LiSrAl₃N₄ (strontium lithium nitridoaluminate) (P1̄) | vdW-DF-cx | lattice parameter a 5.846 Å | unit-cell parameter b 7.483 Å | unit-cell parameter c 9.936 Å | unit-cell parameter α 83.57 deg | ∠(a, c) 76.81 deg | unit cell angle ∠(a, b) 79.56 deg
AuCu3-type uranium trialuminide | vdW-DF3-opt2 | lattice parameter a 4.257 Å [measured: a = 4.264 Å (AuCu3-type cubic, quoted from earlier work)]